DFT results

r²SCAN run on hexagonal PrCl2F (P63/mmc) finished: large-polaron binding energy for holes = 157 meV, binding energy Eb of the Frohlich electron polaron = 149 meV
r2SCAN with spin–orbit coupling run on orthorhombic cuprous oxide (Cmcm), p-type carriers (remark: The undoped crystal's own electrons and holes change the coefficient by 10 μV/K or more up to 10¹⁸ per cm³ at 600 K and up to 10¹⁹ at 900 K, and the second set's often at heavier doping and lower temperature too. Those values, of which some even have their sign reversed, hang on the gap, and on giving electrons and holes the same relaxation time. r2SCAN usually makes a gap too narrow. HSE06 gives these bands a gap of 1.89 eV) finished: S at carrier concentration 1e+18 cm⁻³ and T = 300 K = 662 μV K⁻¹, S at carrier concentration 1e+19 cm⁻³ and T = 300 K = 465 μV K⁻¹, S at carrier concentration 1e+20 cm⁻³ and T = 300 K = 276 μV K⁻¹, S at carrier concentration 1e+21 cm⁻³ and T = 300 K = 126 μV K⁻¹
r²SCAN run on barite (barium sulfate) finished: average volume per atom = 14.5 Å³ per atom [observed: volume = 14.44 Å³/atom (diffraction)]
r2SCAN+rVV10 run on monoclinic TaFeTe3 (P21/m), evaluated at temperature T = 600 K finished: third-order anharmonic force in classically sampled thermal configurations as a percent of the harmonic force = 26, percentage contribution of four-phonon processes to the scattering of heat-carrying phonons = 7, tunnelling contribution as a percentage of thermal conductivity = 3
r2SCAN+rVV10 and r2SCAN run on trigonal Cs3As2Cl9 (P-3m1) finished: valence-band Fröhlich constant = 4.98, hole-polaron binding energy Eb = 149 meV, mean longitudinal optical phonon energy = 28 meV
r²SCAN run on orthorhombic Cu2SrGeSe4 (Ama2) finished: mean longitudinal optical phonon energy = 20 meV
r2SCAN+rVV10 run on tetragonal AlIn4AgTe8 (P-42m) finished: computed E_gap = 0.80 eV
r2SCAN+U+rVV10 run on hexagonal cesium nickel chloride (P63/mmc) finished: average volume per atom = 25.9 Å³ per atom [observed: volume = 25.93 Å³/atom (100 K, diffraction)]
r²SCAN run on monoclinic V2CdCs2O6Cl2 (Cm) finished: upper-bound estimate of the polarization reversal barrier Eb = 402 meV per atom, upper bound on the ideal switching field = 105 MV/cm, E_nonpolar − E_polar = 402 meV per atom
r2SCAN+U run on trigonal CrAlCu2O4 (P-3m1), evaluated at temperature T = 300 K finished: phonon frequency below which 50% of the heat is carried = 117 1/cm, phonon frequency below which 90% of the heat is carried = 288 1/cm
r2SCAN and r2SCAN+rVV10 run on ZnS2O6F2 (P-3) finished: highest LO frequency of the IR-active modes = 1342 1/cm
PBEsol+U run on monoclinic Nb3MgO8 (Cm) finished: static dielectric constant = 28.9
r2SCAN with spin–orbit coupling run on trigonal Mg2BaSb2 (P-3m1), electrons in the conduction band (remark: The undoped crystal's own electrons and holes change the coefficient by 10 μV/K or more up to 10¹⁸ per cm³ at 900 K, and the second set's often at heavier doping and lower temperature too. Those values hang on the gap, and on giving electrons and holes the same relaxation time. r2SCAN usually makes a gap too narrow. HSE06 gives these bands a gap of 1.14 eV) finished: peak τ-scaled power factor σS²/τ at 300 K = 16 ×10¹⁰ W/(m K² s), peak τ-scaled power factor σS²/τ at 600 K = 43 ×10¹⁰ W/(m K² s), peak τ-scaled power factor σS²/τ at 900 K = 68 ×10¹⁰ W/(m K² s)
r²SCAN run on rhombohedral thallium chlorate (R3m) (remark: signs depend on the cell's orientation) finished: e15 component of the piezoelectric stress tensor = -0.33 C/m2, e22 component of the piezoelectric stress tensor = -0.02 C/m2, e31 component of the piezoelectric stress tensor = -0.10 C/m2, e33 component of the piezoelectric stress tensor = -0.57 C/m2
r2SCAN+rVV10 run on orthorhombic potassium triselenide (Cmc21) finished: F_vib(50 K) = 20 meV per atom, F_vib(100 K) = 13 meV per atom, F_vib(200 K) = -14 meV per atom, F_vib(298 K) = -54 meV per atom, F_vib(600 K) = -218 meV per atom, F_vib(1000 K) = -496 meV per atom
r²SCAN run on hexagonal elpasolite GaNaCs2F6 finished: average on-site IFC (Cs) = 42 N/m, average on-site IFC (Na) = 62 N/m, average on-site IFC (Ga) = 363 N/m, average on-site IFC (F) = 100 N/m